formula  space group  system  experiment  theory  volume [Å³/atom]
InAlTe3  Cmc21  -  -  HSE06+D3(BJ)  30.4
BiSbGeO5  Cm  -  -  DFT-r2SCAN  14.6
chalcopyrite MgGeAs2  -  P = 2 GPa  -  DFT-HSE06  24.0
Nb3CuAu2Zn6  Cmmm  -3.6% strain applied along the [010] axis  -  vdW-DF2  17.2
NiAs-type AuSn  -  -  volume 22.35 Å³/atom (diffraction)  vdW-DF3-opt1  23.1
Ti2Pd2Cu2InAl  P-4m2  -  -  PET-OMat-S (machine-learned potential)  15.3
Nb3Mo  P4/mmm  -  -  HSEsol  16.8
SrMg2Sn2  I4/mmm  -  -  DFT-HSE06  29.2
Mg2AsP7  P1  -1% biaxial strain parallel to (001)  -  DFT-PBEsol  19.5
AlB2N3  P-4m2  +1.5% biaxial strain parallel to (001)  -  DFT-PBEsol  7.4
MgBe4S2Se3  Imm2  -  -  DFT-PBEsol  17.3
ScTl2InCl6  R3  -1.5% uniaxial strain along [1-100]  -  MACE-MPA-0 (machine-learned potential)  33.9
Ba5SSe4  Immm  -  -  OFR2  34.5
AuAsO4  I-4  -  -  DFT-r2SCAN  13.6
In2GaAl2Sb5  R3m  -  -  DFT-PBEsol  31.2
MgCd2HgTe4  P-42m  P = 1 GPa  -  DFT (LDA)  32.8